Simulation summary

DFT (LDA) predicts that Ba1 Ca1 Ga1 Ir1(11$\bar{2}$0) (R3m) (6.5 Å film) has an electronic DOS in a window of about ±0.2 eV centered on the Fermi energy of 0.722 states/eV per atom. DFT-PBEsol gives Al2 Ga1 Pb1 Pt12 (I4/mmm) a bulk modulus B$_{0}$ of 238 GPa. mBEEF predicts that the (0001) surface of MoIr3 (P63/mmc) (6.6 Å film) has an electronic DOS in a window of about ±0.2 eV centered on the Fermi energy of 0.624 states/eV per atom. DFT (r2SCAN) gives Br3 Fe1 Tl1(010) (Pnma) (3.8 Å film) a CBM depth below vacuum of 4.17 eV. vdW-DF-C09 predicts that Fe1 Pt1 Rh2(100) (I$\bar{4}$m2) (5.7 Å film) has an electronic DOS in a window of about ±0.2 eV centered on the Fermi energy of 1.570 states/eV per atom, a spin polarization near the Fermi level of -0.34 % and a largest single-site spin moment (m$_{max}$) of 3.304 μB. DFT (r2SCAN) gives O$_{N}$ (next to 2 Al, 1 In, 1 Sc and 2 Y) in Al1 In1 N4 Sc1 Y1 (Cm) (1 in 16) a unit cell dimension a of 10.74 Å, a cell parameter along the b axis of 3.221 Å, a lattice parameter c of 5.541 Å, an average distance from the dopant site to its 6 nearest neighbors of 2.341 Å and a volume change per atom of 0.006 %. PET-OMat-S (machine-learned potential) predicts that ordered TaSi$_{0.5}$Ge$_{1.5}$ (Amm2) has a volume per atom of 16.0 Å³ per atom. hybrid DFT (HSE06) predicts that Pb$_{Sc}$ (site 2 of 5) in In1 N7 Sc5 Y1 (R3m) (1 in 15) has a calculated maximum bandgap in the neighbourhood of the Fermi energy of 0.839 eV, a calculated E$_{LUMO}$ − E$_{HOMO}$ of 0.633 eV, a total spin moment m$_{s}$ of the cell of 1 μB and a largest single-site spin moment (m$_{max}$) of 0.214 μB. Experiment gives CuWO4 (P-1) an ordered moment of 0.67 μB (triclinic cuproscheelite, for Cu). AM05 predicts that triclinic CuWO$_{4}$ (remark: not the ground state) has an electronic DOS in a window of about ±0.4 eV centered on the Fermi energy of 0.428 states/eV per atom, a spin polarization near the Fermi level of -2.58 % and a largest single-site spin moment (m$_{max}$) of 0.066 μB. DFT-PBEsol gives Nb$_{Ta}$ in Ta1 W7 (P$\bar{4}$m2) (1 in 4) an electronic DOS in a window of about ±0.4 eV centered on the Fermi energy of 0.515 states/eV per atom. vdW-DF3-opt1 predicts that Ge4 Nb3 Ti3 (C2) has an electronic DOS in a window of about ±0.4 eV centered on the Fermi energy of 0.468 states/eV per atom. DFT (r2SCAN) gives B1 Co6 Zr2 (Fm$\bar{3}$m) an electronic DOS in a window of about ±0.4 eV centered on the Fermi energy of 0.392 states/eV per atom, a spin polarization near the Fermi level of -54.34 % and a largest single-site spin moment (m$_{max}$) of 0.724 μB. Experimentally, Fe2 Mn3 Si3 (P63/mcm) has a = 6.853, c = 4.756 Å (hexagonal Mn5Si3-type, single crystal, 300 K, synchrotron single-crystal X-ray diffraction). DFT (r2SCAN) predicts that Fe2 Mn3 Si3 (P6$_{3}$/mcm) has a unit cell dimension a of 6.915 Å and a lattice parameter c of 4.701 Å. DFT (r2SCAN) gives Pt$_{Cr}^{0}$ in Cr1 Pt1 (P4/mmm) (32-atom cell, Cr-rich) (remark: not the ground state; doubtful: it includes the strain energy of another functional's geometry) a ΔE$_{f}$ of -0.68 eV. DFT (LDA) predicts that In1 N1 Ti2(11$\bar{2}$0) (R3m) (9.1 Å film) (remark: doubtful: it includes the strain energy of another functional's geometry) has a surface formation energy of 2.14 J/m^2. HISS gives Au1 Pd1 Sc2(110) (P4/mmm) (7.0 Å film) an E$_{vac}$ − E$_{F}$ of 3.54 eV. r2SCAN+rVV10 gives YGaI2Cl2 (P-1) a bulk modulus B$_{0}$ of 13 GPa. hybrid DFT (HSE06) predicts that Be1 S2 Zn1(010) (Cm) (7.2 Å film) has an average nearest-neighbor distance ⟨d$_{NN}$⟩ of 2.113 Å, a vertical distance between the film's topmost and bottommost nuclei of 5.873 Å and a shortest interatomic contact of 2.017 Å. PET-OMat-S (machine-learned potential) predicts that Cr1 W1(110) (Pm$\bar{3}$m) (4.2 Å film) has a surface formation energy of 3.05 J/m^2. hybrid DFT (HSE06) gives Y$_{i}^{0}$ in B1 Y1 (R$\bar{3}$m) (28-atom cell, B-rich) (remark: doubtful: it includes the strain energy of another functional's geometry) a ΔE$_{f}$ of 5.51 eV. LAK predicts that Mg6 O7 Zn1 (I4/mmm) has a calculated maximum bandgap in the neighbourhood of the Fermi energy of 3.871 eV and a calculated E$_{LUMO}$ − E$_{HOMO}$ of 3.871 eV. TM gives Na2MoCl4F2 (C2/m) a magnetization M of 0.22 μ_B/atom. DFT (r2SCAN) predicts that a neutral Se vacancy (5-fold site) in RbKSe5 (Cm) (28-atom cell, from the pure elements) has a ΔE$_{f}$ of 0.43 eV. hybrid DFT (HSE06) predicts that v$_{Ta}^{0}$ (site 1 of 2) in C6 Hf1 Nb3 Ta2 (P3m1) (48-atom cell) has an electronic DOS in a window of about ±0.4 eV centered on the Fermi energy of 0.242 states/eV per atom.